{"formula": "GaNb4S8", "sg": "R3m", "xc": "DFT-HSE06", "calculated band gap [eV]": 0.63, "lab value": "GaNb4S8 (cubic lacunar spinel, F-43m): band gap = 0.13 eV (single crystal, 300 K, infrared reflectivity)"}
{"formula": "monoclinic FrRb₁₁O₁₂C₁₂N₁₂", "sg": "C2, monoclinic", "xc": "r2SCANh", "calculated band gap [eV]": 5.94}
{"formula": "orthorhombic BiAl₂La₈Ba₂O₃Te", "sg": "Cmmm, orthorhombic", "xc": "r2SCAN+rVV10", "calculated band gap [eV]": 0.00}
{"formula": "RbScW2O8", "sg": "P2/c", "xc": "DFT-HSE06", "calculated band gap [eV]": 4.72}
{"formula": "Hg2ScIn3Sn2S12", "sg": "Imm2", "xc": "DFT-HSE06", "calculated band gap [eV]": 1.89}
{"formula": "tetragonal V₂Ca₃H₄Si₂O₈", "sg": "I4̄2d, tetragonal", "xc": "DFT-HSE06", "calculated band gap [eV]": 3.46}
{"formula": "W6PoSe5S6", "sg": "C2/m", "xc": "DFT-HSE06", "calculated band gap [eV]": 0.79}
{"formula": "orthorhombic NiWB", "sg": "Cmcm, orthorhombic", "case": "NSP calculation", "xc": "DFT-r2SCAN", "calculated band gap [eV]": 0.00}